PBEsol gives La3FeAl2O9 (space group P4/mmm, no. 123) (biaxial ε∥ = -2%, (110) plane) (remark: doubtful) a maximum atom-resolved spin moment of 1.986 Bohr magnetons. PBE+U gives Eu3Ag6Pb5 (space group Pmmn) a maximum atom-resolved spin moment of 6.760 Bohr magnetons. PBE predicts that BaCo2As4 (space group Fddd, no. 70) has a maximum atom-resolved spin moment of 0.500 Bohr magnetons. PBE0 predicts that ScBi2FeO6 (space group R3, no. 146) has a maximum atom-resolved spin moment of 4.197 Bohr magnetons. PBEsol gives orthorhombic lithium manganese(III) oxide a maximum atom-resolved spin moment of 3.378 Bohr magnetons. In the lab, it shows an ordered moment of 3.69 μB (for Mn, at 11 K, by neutron diffraction, on a powder). r2SCAN gives SrGe2V2O8 (space group P-3c1, no. 165) a maximum atom-resolved spin moment of 1.820 Bohr magnetons. PBE+U gives Cu2CoO2F (space group P-3m1) a maximum atom-resolved spin moment of 2.590 Bohr magnetons. PBE+U predicts that Sr6Cr5PtO18 (space group P3m1, no. 156) has a maximum atom-resolved spin moment of 2.830 Bohr magnetons. WC predicts that LaBi2FeO6 (space group R3) (at 20 GPa) has a maximum atom-resolved spin moment of 3.659 Bohr magnetons. PBEsol gives YScMn2O6 (space group P-3m1) (remark: not the ground state) a maximum atom-resolved spin moment of 3.947 Bohr magnetons. r2SCAN gives Sr7Ni2MnO12 (space group C2, no. 5) a maximum atom-resolved spin moment of 3.690 Bohr magnetons. r2SCAN gives Na2TlFeF6 (space group P21/c, no. 14) a maximum atom-resolved spin moment of 4.290 Bohr magnetons. PBE gives NbW3CrN5 (space group P3m1) (remark: doubtful) a maximum atom-resolved spin moment of 0.767 Bohr magnetons. r2SCAN gives Co2AlO4 (space group Imma) (remark: not the ground state; doubtful: two programs disagree under PBEsol) a maximum atom-resolved spin moment of 2.596 Bohr magnetons. rev-vdW-DF2 predicts that Co6ZrNiGe5 (space group P-6m2, no. 187) has a maximum atom-resolved spin moment of 0.124 Bohr magnetons. PBE+U gives Co4InFeO7 (space group P63/mmc) a maximum atom-resolved spin moment of 4.300 Bohr magnetons. PBE predicts that Fe4Ni8As5 (space group C2/m, no. 12) has a maximum atom-resolved spin moment of 2.290 Bohr magnetons. HSE03 gives MnS (space group Fm-3m) (remark: not the ground state) a maximum atom-resolved spin moment of 4.359 Bohr magnetons. In the lab, it shows an ordered moment of 4.54 μB (for Mn, at 4.2 K, by neutron diffraction). LDA gives CdMnSe2 (space group Cm, no. 8) a maximum atom-resolved spin moment of 3.977 Bohr magnetons. r2SCAN gives CuNiNbO4 (space group P4122, no. 91) a maximum atom-resolved spin moment of 1.670 Bohr magnetons. r2SCAN gives LaMnF6 (space group P42/mcm, no. 132) a maximum atom-resolved spin moment of 3.750 Bohr magnetons. r2SCAN predicts that FeNi3Ge2O8 (space group P21/c) has a maximum atom-resolved spin moment of 3.630 Bohr magnetons. r2SCAN gives KSi3VO9 (space group P-6c2, no. 188) a maximum atom-resolved spin moment of 0.000 Bohr magnetons. PBE+U gives CsFeMnO4 (space group Cm, no. 8) a maximum atom-resolved spin moment of 4.200 Bohr magnetons.